Task: estimate the AM05 result for a (112̄0) slab of trigonal CCdSSi (space group No. 156) (8.3-Å-thick slab).
Answer: calculated band gap 0.6 eV

Task: estimate the HSE06@PBE result for trigonal GaIn₅P₆ (space group No. 157).
Answer: calculated band gap 1.3 eV

Task: estimate the GGA-PBE result for W3Au5 (space group Im-3m).
Answer: calculated band gap 0.0 eV

Q: What does GGA-PBEsol give for the (11-20) surface of Zn2STe (space group R3m) (8.1 Å film)?
A: The calculated band gap is 1.9 eV.
In the lab, bulk ZnS0.5Te0.5 (alloy) shows a band gap of 2.36 eV.

Task: estimate the GGA-PBEsol result for the (10-10) surface of Sc2CO (space group R-3m) (3.7 Å film).
Answer: calculated band gap 0.0 eV

Q: What does r²SCAN give for a (101̄0) slab of trigonal C₃HfN₃Nb₂Zr₃ (space group No. 157) (14.3-Å-thick slab)?
A: The calculated band gap is 0.0 eV.

Q: What does HSE06@PBE give for a (100) slab of monoclinic MgO₃Si (space group No. 12) (18.8-Å-thick slab)?
A: The calculated band gap is 6.2 eV.
Measurements on bulk MgO3Si (enstatite, Pbca) find a band gap of 8.8 eV (300 K, normal-incidence specular reflectance).

Task: estimate the r2SCAN+D3(BJ) result for a sheet of ZrPt2Se3Te3 (space group Cm) (1 layer).
Answer: calculated band gap 0.3 eV

Task: estimate the HSE06 result for rhombohedral O₃PbTi (space group No. 160).
Answer: calculated band gap 3.6 eV

Q: What does rVV10 give for a (110) slab of tetragonal ordered Zr₀.₅Ti₀.₅N (space group No. 123) (4.5-Å-thick slab)?
A: The calculated band gap is 0.0 eV.

Task: estimate the optB88-vdW result for tetragonal Ba₄NbO₁₂Sc₂Ta (space group No. 139).
Answer: calculated band gap 0.8 eV

Task: estimate the GGA-PBE result for hexagonal AgLi₂P (space group No. 194).
Answer: calculated band gap 0.0 eV

Task: estimate the HSE06 result for monoclinic ordered RuGe₀.₅Si₀.₅ (space group No. 4) (remark: doubtful: the step to a band edge, which was taken from another method's bands, may not hold here).
Answer: calculated band gap 0.6 eV
Experiment gives RuGe0.5Si0.5 (alloy, P213) a band gap of 0.2 eV (electrical transport).

Task: estimate the GGA-PBEsol result for a (010) slab of orthorhombic O₅Ta₂ (space group No. 65) (19.5-Å-thick slab).
Answer: calculated band gap 0.9 eV
Experimentally, bulk O5Ta2 (phase not stated) has a band gap of 4.0 eV.

Q: What does GGA-PBEsol give for a (100) slab of tetragonal InLi₂O₄Sc (space group No. 119) (4.2-Å-thick slab)?
A: The calculated band gap is 2.5 eV.

Q: What does HSE06@PBE give for a (112̄0) slab of wurtzite CdSe (10.8-Å-thick slab)?
A: The calculated band gap is 2.2 eV.
When bulk CdSe (hexagonal, P63mc) is measured, the band gap is 1.7 eV.

Q: What does HSE06@PBE give for a (100) slab of tetragonal Cl₄K₂Mg (space group No. 139) (7.4-Å-thick slab)?
A: The calculated band gap is 5.5 eV.

Task: estimate the HSE06@PBE result for a nanosheet of monoclinic Mo₃S₄Se₂ (space group No. 8) (2 layers thick).
Answer: calculated band gap 1.7 eV

Q: What does HSE06 give for a (001)-oriented film of Sb₂SnZn (roughly 14 angstroms thick)?
A: The calculated band gap is 0.0 eV.

Q: What does LDA give for a nanosheet of ordered GaTe₀.₅S₀.₅?
A: The calculated band gap is 0.8 eV.

Q: What does GGA-PBE give for a (111) slab of L12 Fe₃Ni (6.2-Å-thick slab)?
A: The calculated band gap is 0.0 eV.

Q: What does GGA-PBE give for In2Ga6As6BiP (space group Imm2)?
A: The calculated band gap is 0.0 eV.

Q: What does r²SCAN give for a sheet of NbSnS4?
A: The calculated band gap is 0.0 eV.

Q: What does GGA-PBEsol give for the (11-20) surface of CuPt-ordered Ga2PAs (space group R3m) (6.0 Å film)?
A: The calculated band gap is 0.0 eV.
Experiment gives bulk Ga2PAs (alloy, F-43m) a band gap of 2.0 eV (300 K).

Q: What does GGA-PBEsol give for monoclinic InO₃Sc (space group No. 12)?
A: The calculated band gap is 2.8 eV.

Task: estimate the HSE06@PBE result for a (010) slab of orthorhombic ordered Sn₀.₅Ge₀.₅O₂ (space group No. 65) (6.6-Å-thick slab).
Answer: calculated band gap 2.9 eV

Task: estimate the HSE06 result for a (001) slab of diamond-cubic Ge (H-terminated 11.5 Å slab).
Answer: calculated band gap 1.5 eV

Q: What does PBE0@PBE give for the (100) surface of K2PtH4 (space group I4/mmm) (8.5 Å film)?
A: The calculated band gap is 4.7 eV.

Task: estimate the r²SCAN result for the (110) surface of Heusler TiCo2Sn (space group Fm-3m) (4.2 Å film) (remark: doubtful).
Answer: calculated band gap 0.0 eV

Task: estimate the r2SCAN+rVV10 result for monoclinic Al₄As₃InSb₂ (space group No. 8).
Answer: calculated band gap 0.8 eV

Q: What does LDA give for K2MgMnF6 (space group C2/m)?
A: The calculated band gap is 2.4 eV.

Q: What does PBE0@PBE give for a nanosheet of rhombohedral InSe (space group No. 160) (3 layers thick)?
A: The calculated band gap is 2.0 eV.
Experiment gives InSe (R3m) a band gap of 1.67 eV (nanostructure, 3 layers, 300 K, Photoluminescence).